Rb$_2$K$_2$O(O$_2$) (No. 47); HSE06; computed minimum vertical gap between the valence and conduction bands: 3.14 eV
CsCaBr2Cl (I4/mmm); HSE06; computed minimum vertical gap between the valence and conduction bands: 6.03 eV
lithium tungstate (Li$_2$WO$_4$) (No. 122); HSE06; computed minimum vertical gap between the valence and conduction bands: 6.55 eV
Sr$_2$BeTeO$_6$ (No. 225); r2SCAN; computed minimum vertical gap between the valence and conduction bands: 2.48 eV
GaOI (P4/nmm); HSE06; computed minimum vertical gap between the valence and conduction bands: 1.35 eV
ordered Ba$_{0.5}$Sr$_{0.5}$PSe$_3$ (No. 4); HSEsol; computed minimum vertical gap between the valence and conduction bands: 3.16 eV; mass per unit volume: 4.63 g/cm³; energy relative to the most stable decomposition products: 2 meV/atom
M-YTaO4 (C2/c); r2SCANh; computed minimum vertical gap between the valence and conduction bands: 5.72 eV; computed band gap with SOC: 5.55 eV; mass per unit volume: 7.58 g/cm³; energy relative to the most stable decomposition products: -63 meV/atom; vs expt.: optical gap 5.0 eV (single crystal, absorption edge from Tauc plots of polarized transmittance); YTaO4 (phase not stated): density 7.5 g/cm³ (Nb-activated phosphor)
Na4GeO4 (I-42m); HSE06; computed minimum vertical gap between the valence and conduction bands: 4.76 eV
Y$_2$MgF$_8$ (yttrium magnesium fluoride) (No. 12); HSE06; computed minimum vertical gap between the valence and conduction bands: 9.57 eV
BaFe$_2$S$_3$ (barium iron sulfide) (No. 63); HSE06; computed minimum vertical gap between the valence and conduction bands: 2.14 eV
AgInSn2S6 (C2/m); HSE06; computed minimum vertical gap between the valence and conduction bands: 2.31 eV; mass per unit volume: 4.44 g/cm³
CsTlTa2S6 (P3m1); HSE06; computed minimum vertical gap between the valence and conduction bands: 0.88 eV
CsCd$_4$Sb$_3$ (cesium cadmium antimonide) (No. 63); HSE06; computed minimum vertical gap between the valence and conduction bands: 0.11 eV
ordered Hf$_{0.5}$Ti$_{0.5}$NCl (No. 11); HSE06; computed minimum vertical gap between the valence and conduction bands: 2.89 eV
NbSeBr (No. 115); HSE06; computed minimum vertical gap between the valence and conduction bands: 0.70 eV
LiAgF$_6$ (lithium silver fluoride) (No. 148); LDA; computed minimum vertical gap between the valence and conduction bands: 1.37 eV
lutetium oxyfluoride (LuOF) (No. 166); HSE06+D3; computed minimum vertical gap between the valence and conduction bands: 6.59 eV; mass per unit volume: 8.61 g/cm³; energy relative to the most stable decomposition products: 122 meV/atom
intermetallic CaCuBi (No. 186); HSE06; computed minimum vertical gap between the valence and conduction bands: 0.28 eV; mass per unit volume: 6.90 g/cm³
wurtzite zinc sulfide; HSE06; computed minimum vertical gap between the valence and conduction bands: 3.50 eV; vs expt.: band gap 3.91 eV (2H, 2 K, gap at Gamma)
KAg$_2$TaS$_4$ (potassium silver tantalum sulfide) (No. 40); HSE06; computed minimum vertical gap between the valence and conduction bands: 3.01 eV
ThTeCl$_2$ (No. 62); HSE06; computed minimum vertical gap between the valence and conduction bands: 2.33 eV
Li2SiTeO6 (P-31c); HSE06; computed minimum vertical gap between the valence and conduction bands: 5.55 eV
copper hydroxyfluoride (Cu(OH)F) (No. 7); r2SCAN+rVV10; computed minimum vertical gap between the valence and conduction bands: 1.32 eV
PtIBr (No. 7); HSE06; computed minimum vertical gap between the valence and conduction bands: 1.95 eV; computed band gap with SOC: 1.56 eV